Simulation summary

Crystal	Space group	System	Functional	Remark	Formation enthalpy [eV atom⁻¹]	experimental value
orthorhombic ordered Ti0.5Hf0.5Se2	Imma, orthorhombic	-	SCAN	doubtful: it includes the strain energy of another functional's geometry	-1.35	-
Mn2NiCo	Pmm2	-	DFT (LDA)	doubtful: it includes the strain energy of another functional's geometry	0.03	-
monoclinic BaSr2Zn3O6	C2, monoclinic	-	revPBE	-	-1.93	-
monoclinic HfMo2N3	C2/m, monoclinic	C2/m-ordered, unlike-pair fraction 50%	SCAN	doubtful: it includes the strain energy of another functional's geometry	-0.90	-
orthorhombic TiNbSi4	Amm2, orthorhombic	-	DFT-PBE	doubtful: it includes the strain energy of another functional's geometry	-0.47	-
monoclinic InBAl2As4	Pm, monoclinic	-	PET-OMat-S+D3(BJ) (machine-learned potential)	-	-0.11	-
Au5PdSn6	P-3m1	-	DFT-PBE	-	-0.25	-
As2Sb2Se3Te3	C2/m	-	DFT-PBEsol	-	-0.08	-
tetragonal CuCo2Ni	P4/mmm, tetragonal	-	MACE-MPA-0 (machine-learned potential)	-	0.11	-
WCoNiSi6	P3m1	-	DFT-PBEsol	-	-0.31	-
K2Hg3Ge2Se8	C2	-	DFT-PBE	-	-0.51	-
cubic PbScO3	Pm-3m, cubic	-	DFT-PBE	-	-1.98	-
tetragonal PdCu2O4	I41/a, tetragonal	-	DFT-r2SCAN	-	-0.56	-
trigonal Nb3CN2	P-3m1, trigonal	-	PET-MAD-S 1.6 (machine-learned potential)	-	-1.00	-
monoclinic CeBrCl2	Pm, monoclinic	-	DFT-PBEsol	-	-2.17	-
hexagonal SiIn	P63mc, hexagonal	-	DFT-r2SCAN	doubtful: it includes the strain energy of another functional's geometry	0.46	-
hexagonal InS	P-6m2, hexagonal	-	PBE+D3(BJ)	-	-0.59	InS (Pnnm): formation enthalpy -138.1 kJ/mol (298.15 K)
HfTiBr8	P2	-	DFT (LDA)	doubtful: it includes the strain energy of another functional's geometry	-1.62	-
trigonal ordered HfS0.25Se1.25Te0.5	P3m1, trigonal	-	DFT (LDA)	doubtful: it includes the strain energy of another functional's geometry	-1.24	-
SiGeO4	P-421m	-	MACE-MPA-0 (machine-learned potential)	-	-2.27	-
monoclinic ordered AgAsS1.5Te0.5Se	Cm, monoclinic	-	PBE+rVV10L	doubtful: it includes the strain energy of another functional's geometry	0.02	-
orthorhombic Pb2ScTaO6	Amm2, orthorhombic	-	SevenNet-0 (machine-learned potential)	-	-2.39	-
tetragonal ordered Zr0.5Hf0.5S2	P-4m2, tetragonal	-	DFT-r2SCAN	doubtful: it includes the strain energy of another functional's geometry	-1.55	-
trigonal Cd2Sb2Te5	P-3m1, trigonal	-	rev-vdW-DF2	doubtful: it includes the strain energy of another functional's geometry	-0.20	-
C2GeSi	R3m	-	DFT-PBE	-	0.12	-
trigonal Al5InP6	P31m, trigonal	-	DFT-PBEsol	-	-0.51	-
FeIrPdNi	Pmmm	-	MACE-MPA-0 (machine-learned potential)	-	0.01	-
Nb2Ni21B6	Fm-3m	-	DFT-PBE	-	-0.31	-
HfSiO4	Ima2	-	DFT-r2SCAN	doubtful: it includes the strain energy of another functional's geometry	-3.24	HfSiO4 (I41/amd): formation enthalpy -2050 kJ/mol (powder, 298 K, drop solution calorimetry)
hexagonal CuHgS2	P-6m2, hexagonal	-	SevenNet-0 (machine-learned potential)	doubtful: it includes the strain energy of another functional's geometry	0.04	-
hexagonal LuNi6Zn6	P6/mmm, hexagonal	-	DFT-PBE	-	-0.28	-
Ba3CaCo2O6	Cm	-	PBE+U	-	-2.39	-